Simulation summary

B3LYP run on 2H-MoSe2 (space group P63/mmc) (remark: it relaxed far from the starting structure) finished: unit cell dimension a = 3.360 angstrom, c-axis lattice parameter = 19.748 angstrom; vs experiment: a = 3.289, c = 12.92 Å (2H, powder X-ray diffraction)
LDA run on CeCoIn5 (space group P4/mmm) finished: bulk modulus B_0 = 86 GPa; vs experiment: bulk modulus = 78.2 GPa (tetragonal HoCoGa5 type, powder, 295 K, high-pressure x-ray diffraction)
BLYP run on Sn2ZnSr2OS6 (space group P-421m, No. 113) finished: unit cell dimension a = 9.946 angstrom, c-axis lattice parameter = 6.549 angstrom; vs experiment: a = 9.664, c = 6.33 Å (tetragonal)
vdW-DF-cx run on BiCu3S3 (space group P212121) (remark: it relaxed far from the starting structure) finished: unit cell dimension a = 6.302 angstrom, b = 7.478 angstrom, c-axis lattice parameter = 10.533 angstrom; vs experiment: a = 6.716, b = 7.723, c = 10.395 Å (diffraction, on the paper's own axes)
B3LYP run on CrB-type ScSi (space group Cmcm) finished: unit cell dimension a = 4.027 angstrom, b = 9.938 angstrom, c-axis lattice parameter = 3.678 angstrom; vs experiment: a = 3.988, b = 9.882, c = 3.659 Å (powder, experimental cell quoted from ICSD 42946, on the paper's own axes)
HSE06 run on CsCeCdSe3 (space group Cmcm) finished: spin moment of cerium = 1.00 Bohr magnetons
optB88-vdW run on α-Sm (remark: 4f moments left out) finished: spin moment of samarium = 0.00 Bohr magnetons; vs experiment: ordered moment = 0.1 μB (rhombohedral, for Sm)
HSEsol run on chalcopyrite SnZnAs2 finished: elastic constant C33 = 101 GPa, elastic constant C44 = 48.4 GPa, elastic constant C66 = 48.1 GPa
revPBE+D3 run on cubic MoNa2O4 finished: formation energy per atom = -2.0 eV per atom; vs experiment: formation enthalpy = -364 kcal/mol (298 K)
PBE run on β-Ge3N4 (space group P63/m) finished: unit cell dimension a = 8.125 angstrom, c-axis lattice parameter = 3.113 angstrom; vs experiment: a = 8.032, c = 3.078 Å (β)
r2SCANh run on MoF5 (space group C2/m, No. 12) finished: spin moment of molybdenum = 0.48 Bohr magnetons
BEEF-vdW run on ilmenite TiNiO3 (space group R-3, No. 148) finished: formation energy per atom = -2.1 eV per atom; vs experiment: formation enthalpy = -1201 kJ/mol (298 K)
MS2 run on Ba6SbB3S12 (space group P21/c, No. 14) finished: formation energy per atom = -1.6 eV per atom
vdW-DF-cx run on orthorhombic perovskite ZrSrO3 (space group Pnma, No. 62) finished: average volume per atom = 14 A^3/atom; vs experiment: volume = 13.79 Å³/atom (diffraction)
optB86b-vdW run on orthorhombic PbCl2 finished: formation energy per atom = -1.4 eV per atom; vs experiment: formation enthalpy = -359.4 kJ/mol, or -1.242 eV/atom (C23, 298.15 K)
rev-vdW-DF2 run on FeCuSe2 (space group P-42m, No. 111) finished: average volume per atom = 20 A^3/atom; vs experiment: FeCuSe2 (P-42c): volume = 21.12 Å³/atom (diffraction)
RPBE run on MnBi2Te4 (space group R-3m, No. 166) (remark: it relaxed far from the starting structure) finished: computed energy gap = 0.8 eV; vs experiment: band gap = 0.17 eV (single crystal, 30 K, infrared interband onset)
HSEsol run on InBa3S4Cl (space group I4/mcm, No. 140) finished: unit cell dimension a = 8.278 angstrom, c-axis lattice parameter = 14.311 angstrom; vs experiment: a = 8.361, c = 14.381 Å (296 K, diffraction)
revPBE run on SrGeO3 (space group Pm-3m, No. 221) finished: aggregate shear modulus = 109 GPa, tensile modulus (isotropic) = 263 GPa, ν_iso = 0.200, elastic constant C11 = 256 GPa, elastic constant C12 = 91.1 GPa, elastic constant C13 = 91.1 GPa
LDA run on FeSi-type CrSi finished: net spin moment = 0.0 μB per atom
r2SCAN0 run on HfMo2 (space group Fd-3m) finished: average volume per atom = 18 A^3/atom; vs experiment: volume = 17.93 Å³/atom (diffraction)
PBE run on gamma-CuBr (space group F-43m, No. 216) finished: elastic constant C33 = 52.0 GPa, elastic constant C44 = 18.2 GPa, elastic constant C66 = 18.2 GPa; vs experiment: C44 = 14.7 GPa
RPBE run on GaBr3 (space group P21/c, No. 14) (remark: it relaxed far from the starting structure) finished: unit cell dimension a = 10.103 angstrom, b = 7.154 angstrom, c-axis lattice parameter = 13.198 angstrom, interaxial angle β = 109.87 degrees
HSE06+D3 run on CdI2-type MnI2 (remark: D3 may have made this false) finished: average volume per atom = 32 A^3/atom